{"formula": "SnSbCl", "sg": "P3m1, no. 156", "case": "at 6 GPa", "xc": "rVV10", "remark": "doubtful", "electronic DOS in a window of about ±0.2 eV centered on the Fermi energy [states/eV per atom]": 0.320}
{"formula": "Cs₄LiFeBr₈", "sg": "P4/mmm, no. 123", "case": "+1.5% biaxial strain in the (001) plane", "xc": "PBEsol", "perpendicular strain ε_⊥ along the (001) normal [%]": -1.281}
{"formula": "AsGa2N3", "sg": "Imm2", "case": "on the lattice of InGa2N3", "xc": "MACE-MPA-0+D3(BJ) (machine-learned potential)", "lowest zone-center optical phonon frequency (negative if imaginary) [cm-1]": -39.97}
{"formula": "PbSiGe₂", "sg": "P3m1, no. 156", "xc": "WC", "electronic DOS in a window of about ±0.4 eV centered on the Fermi energy [states/eV per atom]": 0.179}
{"formula": "ordered VW₀.₅Mo₀.₅S₄", "sg": "Pmm2, no. 25", "xc": "PBE+D3(BJ)", "E_form [eV/atom]": -0.98}
{"formula": "Ti3CN2", "sg": "Immm", "case": "-2.4% biaxial strain in the (010) plane", "xc": "PBEsol", "V/N [A^3/atom]": 9.1}
{"formula": "NbSeTe", "sg": "P6₃mc, no. 186", "xc": "HSE03", "computed bandgap energy [eV]": 0.00}
{"formula": "BYNO (Ba₂YNbO₆)", "sg": "Fm3̄m, no. 225", "xc": "PET-OMAD-S (machine-learned potential)", "V/N [A^3/atom]": 14.9, "expt.": "volume = 14.99 Å³/atom (diffraction)"}
{"formula": "PtSeTe", "sg": "P3m1", "xc": "rev-vdW-DF2", "electronic DOS in a window of about ±0.2 eV centered on the Fermi energy [states/eV per atom]": 0.349}
{"formula": "TiSiN2O", "sg": "Cc", "case": "+2.4% biaxial strain in the (001) plane", "xc": "MACE-MPA-0+D3(BJ) (machine-learned potential)", "remark": "doubtful: it relaxed to a cell whose proportions differ from the given one's by over 8%", "E_strained − E_unstrained [meV atom⁻¹]": 11.47, "avg. in-plane stress (+ = tension) [GPa]": 5.516}
{"formula": "4H-silicon carbide", "sg": "P6₃mc, no. 186", "case": "+1% biaxial strain in the (10-10) plane, other dimensions held", "xc": "PBEsol", "computed lowest direct band-gap energy E_dir [eV]": 3.186, "expt.": "unstrained SiC (3C, F-43m): smallest direct gap = 6.0 eV (298 K)"}
{"formula": "ordered Zr₀.₆Ti₀.₄N", "sg": "C2/m, no. 12", "case": "+2.25% shear strain between [001] and [010]", "xc": "r2SCAN", "mean NN distance [Å]": 2.167, "smallest first-neighbour distance of nitrogen [Å]": 2.129, "distance from N to its farthest first-shell neighbor [Å]": 2.354}